First-principles data

Crystal, Symmetry, Theory, Elastic shear modulus [GPa], Modulus of elasticity in tension [GPa], experiment
Sc₃Pd₄In intermetallic, "Im3̄m, no. 229", r²SCAN, 35, 97, -
strontium zinc silicide Sr₄ZnSi₃, "Pmm2, no. 25", r²SCAN, 28, 67, -
PrNi2Ge2, I4/mmm, r²SCAN, 53, 139, -
Ba2TaO4, I4/mmm, r²SCAN, 57, 149, -
tungsten iron boride W₁₅FeB₁₆, "C2, no. 5", r²SCAN, 204, 512, -
scandium manganese silicide Sc₂Mn₃Si, "P6₃/mmc, no. 194", r²SCAN, 71, 164, -
ilmenite-type cadmium titanate, -, r²SCAN, 57, 153, "CdTiO3 (perovskite, Pnma): shear modulus = 98 GPa (isotropic aggregate)"
ScTe2, P-3m1, r²SCAN+rVV10, 5, 15, -
hafnium nitride Hf₆N₅, "C2/m, no. 12", PBEsol, 136, 346, -
lanthanum yttrium iridium antimonide La₄YIrSb₂, "Pnma, no. 62", r²SCAN, 28, 73, -
pyrochlore neodymium zirconate, -, r²SCAN+rVV10, 95, 243, "shear modulus = 86 GPa (powder), Young's modulus = 219 GPa (powder)"
titanium zinc oxide Ti₂ZnO, "Cmcm, no. 63", r²SCAN, 86, 218, -
aluminum antimonate (AlSbO₄), "Cmmm, no. 65", r²SCAN, 135, 337, -
SrMg₆In₂ intermetallic, "P4/mmm, no. 123", r²SCAN, 22, 55, -
strontium magnesium silicide SrMgSi₂, "Pnma, no. 62", r²SCAN, 45, 107, -
Zr6CoGa2, P-62m, r²SCAN, 57, 146, -